DFT results

DFT (PBEsol) run on Zn3S2Se (space group P3m1, No. 156), +3.6% biaxial strain in the (0001) plane, other dimensions held (remark: doubtful) finished: average high-frequency dielectric constant = 6.678, direction-averaged n(0) = 2.584
GW (G0W0@PBE) run on InPS4 (space group I-4, No. 82), +2% biaxial strain in the (001) plane finished: calculated band gap = 3.61 eV [experiment: unstrained InPS4 (I-4): band gap = 3.44 eV]
MACE-MPA-0+D3(BJ) (machine-learned potential) run on SnGe4SiN8 (space group Pm), -1.6% uniaxial strain along [100] finished: E_strain = 1.277 meV/atom, longitudinal stress in uniaxial tension (+) or compression (−) = -2.015 GPa
DFT (PBE) run on Ti2Si3C5 (space group R3m, No. 160), -1.5% biaxial strain in the (0001) plane finished: out-of-plane strain normal to (0001) = 0.705 %
DFT (PBEsol) run on LaY3O6 (space group Cm, No. 8) finished: directionally averaged hole effective mass (harmonic mean) = 1.028 m_0
SevenNet-0 (machine-learned potential) run on Pt3PdSi4 (space group Pm), -1.2% biaxial strain in the (100) plane finished: cell volume per atom = 15.2 A^3/atom
DFT (PBE) run on KTaO3 (space group R3m, No. 160) finished: volumetric mass density = 6.796 g cm⁻³, mean nearest-neighbor separation = 2.148 Å, lattice parameter a = 5.700 Å, length of lattice vector c = 6.984 Å, average K-site bond length (6 nearest neighbors) = 2.837 Å [experiment: KTaO3 (cubic, Pm-3m): density = 7.015 g/cm³ (single crystal)]
GFN1-xTB (tight binding) run on InGaAlAs3 (space group P3m1, No. 156), +1.5% uniaxial strain along [11-20], other dimensions held finished: lowest q = 0 optical phonon frequency ν_opt (minus sign if imaginary) = 17.75 cm⁻¹
PBE+U run on GeZrO4 (space group Cmmm, No. 65) finished: calculated lowest direct band-gap energy E_dir = 1.035 eV
DFT (PBEsol) run on CdZn3SeTe3 (space group P4/mmm, No. 123) finished: volumetric mass density = 7.019 g cm⁻³, mean nearest-neighbor separation = 2.811 Å, lattice parameter a = 5.693 Å, length of lattice vector c = 5.623 Å, average Zn-site bond length (6 nearest neighbors) = 2.835 Å
DFT-LDA run on ZrMoN2 (space group C2/m, No. 12), -1.6% biaxial strain in the (001) plane (remark: doubtful: the average over energy may be far from the value at the Fermi level itself, and can even change the other way) finished: DOS within ~0.4 eV of E_F = 0.390 states/eV per atom
DFT (PBEsol) run on Cd4TeSSe2 (space group P3m1, No. 156), -1.5% biaxial strain in the (0001) plane finished: lattice parameter a = 4.254 Å, length of lattice vector c = 28.64 Å, volumetric mass density = 5.678 g cm⁻³, mean nearest-neighbor separation = 2.598 Å, min. Cd–1NN distance = 2.516 Å, longest Cd–neighbour distance in the first coordination sphere = 2.798 Å
DFT (PBE) run on Li2TaSbO6 (space group P4/m, No. 83), at 6 GPa finished: cell volume per atom = 11.1 A^3/atom
DFT (PBEsol) run on Cu3TaAs2I2 (space group Cm, No. 8) finished: calculated band gap = 0.00 eV
PBE+U run on CdNi7O8 (space group Amm2, No. 38) finished: lattice parameter a = 4.277 Å, lattice parameter b = 6.944 Å, length of lattice vector c = 12.74 Å
DFT (PBEsol) run on Mo7RuN8 (space group P-3m1, No. 164), -1% biaxial strain in the (0001) plane finished: out-of-plane strain normal to (0001) = 0.580 %
DFT (PBE) run on SnSSe, sheet (remark: doubtful) finished: EA = 5.36 eV
DFT (PBE) run on zircon LuVO4 finished: calculated band gap = 2.90 eV [experiment: band gap = 3.76 eV (optical absorption)]
r2SCAN meta-GGA run on SiC (space group I-4m2, No. 119), +2% biaxial strain in the (001) plane finished: calculated band gap = 0.00 eV [experiment: unstrained SiC (6H): band gap = 3.02 eV (at low temperature)]
PET-OMat-S (machine-learned potential) run on Ni3Cu3Sn2 (space group Pmm2) finished: G_VRH = 44.44 GPa, Young's modulus (Voigt–Reuss–Hill average) = 120.3 GPa
rigid-ion Morse (force field) run on Ti2Sn3O10 (space group P4_2/mnm, No. 136) (remark: without LO-TO splitting) finished: ω_max(Γ) = 872 cm⁻¹
PBE+D3(BJ) run on gamma-InSe (space group R3m, No. 160), +2.25% uniaxial strain along [11-20], other dimensions held finished: calculated band gap = 0.15 eV [experiment: unstrained InSe (γ, R3m): band gap = 1.26 eV (single crystal, 300 K, direct)]
DFT (PBEsol) run on Bi3AsSeSTe4, sheet, on the lattice of Bi3SbSeSTe4 (remark: doubtful) finished: EA = 4.62 eV
MACE-MPA-0 (machine-learned potential) run on MgCdZn2O4 (space group Cm, No. 8), -2% biaxial strain in the (001) plane finished: E_strain = 4.518 meV/atom, half-trace of the in-plane stress tensor (compression negative) = -2.763 GPa
DFT (PBE) run on Pb3ZrTi2Se9 (space group P-3m1) finished: cell volume per atom = 27.6 A^3/atom
DFT-LDA run on Y3TlZnP4 (space group P-43m, No. 215), at 3 GPa finished: calculated band gap = 0.56 eV
PBE+D3(BJ) run on InCuH2O2 (space group P-4m2), at 2 GPa finished: cell volume per atom = 10.6 A^3/atom
PET-OMat-S (machine-learned potential) run on ZnLa4HgSe8 (space group I-4, No. 82), +2% biaxial strain in the (001) plane, other dimensions held finished: E_strain = 7.388 meV/atom, half-trace of the in-plane stress tensor (compression negative) = 1.759 GPa
DFT (PBE) run on PbAl2S4 (space group Cccm) (remark: doubtful) finished: directionally averaged hole effective mass (harmonic mean) = 0.744 m_0
SevenNet-l3i5 (machine-learned potential) run on Hf3Nb4C3N4 (space group Cm) (remark: without LO-TO splitting) finished: ω_max(Γ) = 648 cm⁻¹
DFT-LDA run on Si2GeSn (space group Pmma, No. 51), +0.8% uniaxial strain along [100] finished: lattice parameter a = 4.033 Å, lattice parameter b = 4.052 Å, length of lattice vector c = 11.48 Å, volumetric mass density = 4.382 g cm⁻³, mean nearest-neighbor separation = 2.441 Å, min. Si–1NN distance = 2.389 Å
PET-OMAD-S (machine-learned potential) run on Hf3Ti5N8 (space group Pmmm), +1.6% uniaxial strain along [100], other dimensions held finished: E_strain = 4.401 meV/atom, longitudinal stress in uniaxial tension (+) or compression (−) = 8.416 GPa